Computed values

Task: estimate the r²SCAN result for the random-alloy phase of Ti0.5Al0.5B2 in P6/mmm.
Answer: E_f -0.54 eV per atom

Task: estimate the r²SCAN+rVV10 result for IrPdTe4 in P2/m.
Answer: E_f -0.35 eV per atom

Q: What does r²SCAN give for the random-alloy phase of Hf0.267Sc0.733Ru in Pm-3m?
A: The E_f is -0.67 eV per atom.

Task: estimate the r²SCAN result for the random-alloy phase of Ir0.367Si0.633C in F-43m.
Answer: E_f 0.23 eV per atom

Q: What does r²SCAN give for YAl3N4 in Cm?
A: The E_f is -1.44 eV per atom.

Task: estimate the r²SCAN result for Hf3MgN4 in Pm-3m.
Answer: E_f -1.83 eV per atom

Experiment gives Cu3SbS4 (I-42m) a formation enthalpy of -248 kJ/mol (powder, 298 K, EMF).
Q: What does r²SCAN give for Cu3SbS4 in Pmn21?
A: The E_f is -0.30 eV per atom.

Task: estimate the r²SCAN result for RhCuSr3O6 in C2/c.
Answer: E_f -2.13 eV per atom

Q: What does r²SCAN+U give for the random-alloy phase of Ge0.375V0.625O2 in P42/mnm?
A: The E_f is -2.26 eV per atom.

Task: estimate the r²SCAN+rVV10 result for Pa2N3Cl in C2/m.
Answer: E_f -2.08 eV per atom

Task: estimate the r²SCAN+rVV10 result for the random-alloy phase of Ta0.75Nb0.25S2 in P63/mmc.
Answer: E_f -1.22 eV per atom

Task: estimate the r²SCAN result for a random alloy of Ba2V1.5As0.5O7 in P-1.
Answer: E_f -2.86 eV per atom